First-principles data

crystal; space group; case; method; remark; result; expt.
orthorhombic ordered W0.5Mo0.5; Ama2; uniaxial strain ε = +1.2% along [010]; r²SCAN; -; atomic volume 16 Å^3/atom; -
ilmenite NaSbO3; R-3; ε_biax = +1% in the (0001) plane; HSE06; -; calculated minimum direct band gap 4.500 eV; unstrained NaSbO3 (ilmenite, R-3): band gap = 3.6 eV
rhombohedral ordered In0.4Al0.6P0.6As0.4; R3m; ε_biax = +1.6% in the (0001) plane; PET-OMAD-S (machine-learned potential); -; "E(ε) − E(0) 5.329 meV atom⁻¹; average in-plane normal stress (+ tensile, − compressive) 2.235 GPa"; -
NaLuO2; I41/amd; -; PBE; -; "softest optical mode frequency at q = 0 (negative if unstable) 82.26 cm-1; direction-averaged optical dielectric constant 3.638; n_avg (long-wavelength limit, mean over directions) 1.907; double refraction (ne − no) 0.016"; -
monoclinic Hf1 O5 W1; Cc; -; WC; doubtful; CBM effective mass 1.50 m_0; -
rhombohedral Ba2 O8 P2 Sr1; R-3m; -; PBEsol; -; atomic volume 14 Å^3/atom; -
tetragonal C1 Hf2 O2; I4/mmm; -; MACE-MPA-0 (machine-learned potential); doubtful: it includes the strain energy of another functional's geometry; enthalpy of formation -1.4 eV/atom; -
trigonal Li3 Mg5; P3m1; -; PBEsol; -; enthalpy of formation 0.0 eV/atom; -
S3 Se1 Sn1 Ta1; -; two-dimensional crystal; MS2; doubtful; work function φ 5.4 eV; -
Cr1 Ge2 Mo1 S6; -; two-dimensional crystal; PBEsol; not the ground state; work function φ 5.1 eV; -
Si2CGe; Pmn21; +1.5% biaxial strain in the (001) plane; PBEsol; -; "N(E) within ~0.2 eV of EF 0.180 states/eV per atom; average in-plane normal stress (+ tensile, − compressive) 4.435 GPa"; -
Pb2TiCrO6; P4/mmm; -; SevenNet-0 (machine-learned potential); -; atomic volume 12 Å^3/atom; -
CSi7; Pm; -; PBE; -; "DOS at the Fermi level 0.072 states/eV per atom; shear modulus (VRH average) 67.33 GPa; Young's modulus E in the Hill approximation 164.8 GPa"; -
monoclinic Bi1 O3 Sc1; Cm; -; PBE; -; atomic volume 14 Å^3/atom; Bi1 O3 Sc1 (C2): volume = 13.73 Å³/atom (diffraction)
tetragonal Cu1 F1 P1 Sn1; P4/mmm; [001], [100] shear strain component = +3%; PBE; -; "N(E) within ~0.2 eV of EF 0.151 states/eV per atom; average band velocity magnitude at EF 11.78 10⁵ m/s; E(ε) − E(0) 1.038 meV atom⁻¹; shearing stress (τ) 0.622 GPa"; -
Al1 Sb1; -; uniaxial strain ε = -3% along [111]; PBE; -; "unit-cell parameter a 6.198 Å; density 4.154 g/cm3; average distance from each atom to its closest neighbor 2.659 Å; smallest first-neighbour distance of antimony 2.659 Å; largest Sb–ligand distance in the first coordination shell 2.692 Å; average transverse strain 0.656 %"; "unstrained Al1 Sb1 (F-43m): density = 4.18 g/cm³ (solid at its melting point); unstrained Al1 Sb1 (zincblende, F-43m): a = 6.138 Å (300 K)"